We ran HSE06 on Ag2Cu2TiTe4 (I-42m, tetragonal) (-0.75% biaxial strain in the (001) plane) and found that its average volume per atom is 26.9 Å^3/atom.
When YScO4 (Cm, monoclinic) is calculated with PBEsol, the average volume per atom is 11.5 Å^3/atom.
We ran rev-vdW-DF2 on MoSTe (R3m, rhombohedral) and found that its average volume per atom is 21.2 Å^3/atom.
We ran r²SCAN on SrCu2Te2 (Fmmm, orthorhombic) and found that its average volume per atom is 24.4 Å^3/atom.
We ran BEEF-vdW on Ba2Ir (P63mc) and found that its average volume per atom is 45.2 Å^3/atom.
We ran r²SCAN on LaSbAs (P-6m2, hexagonal) and found that its average volume per atom is 27.7 Å^3/atom.
When Pb4HgSe3Te2 (R3m, rhombohedral) is calculated with PET-OMat-S (machine-learned potential), the average volume per atom is 31.0 Å^3/atom.
When Ta5V (Cmmm) (+1.5% biaxial strain in the (010) plane) is calculated with HSE06, the average volume per atom is 17.6 Å^3/atom.
When Sc4BiSb3Se4 (I4mm, tetragonal) is calculated with PET-OMat-S (machine-learned potential), the average volume per atom is 24.7 Å^3/atom.
We ran AM05 on NaBa2AgBr6 (R3) and found that its average volume per atom is 35.0 Å^3/atom.
When ZrMoN (P4/nmm, tetragonal) (at 8 GPa) is calculated with HSE06, the average volume per atom is 12.9 Å^3/atom.
When BaAgGa3 (I4mm) (+0.8% biaxial strain in the (001) plane) is calculated with r2SCAN+D3(BJ), the average volume per atom is 22.7 Å^3/atom.
We ran HSE06 on Cs2NaCdF6 (Fm-3m, cubic) (+3.6% biaxial strain in the (001) plane) and found that its average volume per atom is 19.0 Å^3/atom.
When ZrCoGe2Si2 (R3m, rhombohedral) is calculated with PBEsol, the average volume per atom is 16.1 Å^3/atom.
When ordered Nb0.5Ta0.5SiC2 (P3m1, trigonal) is calculated with LDA, the average volume per atom is 12.1 Å^3/atom.
When CaZn2P2 (P-3m1, trigonal) (-3% biaxial strain in the (0001) plane) is calculated with PET-OMat-S (machine-learned potential), the average volume per atom is 18.6 Å^3/atom. In experiments on unstrained CaZn2P2 (P-3m1), the volume is 19.31 Å³/atom (diffraction).